Calculated properties

| crystal | symmetry | case | method | remark | result | experiment |
|---|---|---|---|---|---|---|
| Cl$_6$PdTl$_2$ | #225 | (110) surface plane, film thickness 13.7 Å | MGGAC | - | electron affinity 6.17 eV | - |
| CaF$_2$ | #189 | neutral point defect $\mathrm{V_{F}}$ (4-fold site), 54-atom simulation cell | DFT-PBEsol | - | net spin moment of the cell 1 μB; largest spin moment on one atom 0.059 μB | - |
| Cu$_2$PtRh | #8 | point defect $\mathrm{Fe_{Pt}}$, 1 out of 9 | DFT-PBEsol | - | density of states within about 0.4 eV of the Fermi level 0.964 states/eV per atom; spin polarisation near the Fermi level -6.69 %; largest spin moment on one atom 2.882 μB | - |
| Fe3Ge | Pm-3m | - | BLYP | - | density of states within about 0.4 eV of the Fermi level 0.925 states/eV per atom; largest spin moment on one atom 2.184 μB | ordered moment = 2.2 μB (for Fe, magnetization and Mossbauer spectroscopy) |
| Ag$_2$BiSnTe$_4$ | #10 | point defect $\mathrm{W_{Bi}}$, 1 out of 4 | DFT-PBEsol | doubtful: a missing or small moment may come from starting with too little spin, or none | substitution energy 2.25 eV | - |
| eta-AuSn$_4$ | #68 | - | PET-OMAD-S (machine-learned potential) | - | volume 24.8 Å³/atom | AuSn4 (Aea2): volume = 24.84 Å³/atom (diffraction) |
| As$_5$Ga$_6$P | #157 | neutral point defect $\mathrm{V_{As}}$ (site 1 of 2), 36-atom simulation cell | DFT-r2SCAN | - | mean outward shift of the defect site's first shell of neighbours -0.167 Å; largest shift of a host atom 0.400 Å | - |
| Cd$_3$Hg$_2$Se$_4$Te | #1 | point defect $\mathrm{Al_{Hg}}$ (next to 2 Se and 2 Te), 1 out of 6 | DFT-HSE06 | - | substitution energy -0.44 eV | - |